First-principles data

Formula, Space group, Theory, Remark, Cell volume per atom [A^3/atom], experimental value
monoclinic ZnS (zinc(II) sulfide), "Cm, #8", r2SCAN, -, 19.5, ZnS (P63mc): volume = 19.81 Å³/atom (diffraction)
triclinic Pd-Ni compound Pd13Ni2, "P-1, #2", MACE-MPA-0 (machine-learned potential), -, 14.9, -
bowieite (rhodium sesquisulfide), -, MACE-MPA-0 (machine-learned potential), -, 16.3, volume = 15.54 Å³/atom (diffraction)
Sr2MoWO8, I-4m2, MS0, -, 17.1, -
orthorhombic Ni-Co-Al compound NiCo3Al4, "Cmmm, #65", EAM (force field), -, 13.1, -
monoclinic Pt-Ag compound Pt4Ag, "C2/m, #12", LDA, -, 14.9, -
orthorhombic HfSnO4 (hafnium tin oxide), "Cmmm, #65", PBEsol, -, 12.4, -
orthorhombic Fe-Pd-Pt compound Fe2Pd3Pt3, "Fmmm, #69", PBEsol, not the ground state, 14.1, -
β-wolfram, -, PBEsol, -, 15.9, volume = 16.42 Å³/atom (diffraction)
tetragonal Ca4BiSb3Se8F4, "I4mm, #107", r²SCAN+D3(BJ), -, 22.6, -
tetragonal V-Fe-Ni compound VFe2Ni3, "P4/mmm, #123", SevenNet-0 (machine-learned potential), -, 11.5, -
Ta2WCo9, P-3m1, PET-OMat-S (machine-learned potential), -, 11.9, -
tetragonal HfVTa4Si4 (hafnium vanadium tantalum silicide), "P4/m, #83", PBEsol, -, 15.4, -
monoclinic Cd3SSe2, "Cc, #9", Stillinger-Weber (force field), -, 26.7, -
orthorhombic CsTl2NbTe2Se2, "Fmm2, #42", PBEsol, -, 34.7, -
tetragonal Ca3Ni2O6 (calcium nickel oxide), "I4/mmm, #139", PBEsol, -, 11.5, -
orthorhombic Ti2Co3NiGe4 (titanium cobalt nickel germanide), "C222, #21", r²SCAN+rVV10, -, 13.6, -
Ta2PdAl3, P63/mmc, PET-OMAD-S (machine-learned potential), -, 15.3, -
Ba3Cu2Si4, C2/m, r²SCAN+SOC, -, 25.3, -
monoclinic Co-Au-Cu-Sn compound CoAuCu4Sn6, "C2/m, #12", PBEsol, -, 18.5, -
rhombohedral Ba-Ca-Rh-In compound Ba3CaRh8In4, "R-3m, #166", SevenNet-l3i5 (machine-learned potential), -, 25.2, -
orthorhombic Yb2Ni4As3P, "Amm2, #38", PBEsol, doubtful: it relaxed to a cell whose proportions differ from the given one's by over 8%, 15.0, -
monoclinic TaNbS5 (tantalum niobium sulfide), "C2, #5", PBEsol, -, 20.3, -
rhombohedral Pd-Au-Bi compound Pd2AuBi4, "R-3m, #166", PBEsol, -, 24.4, -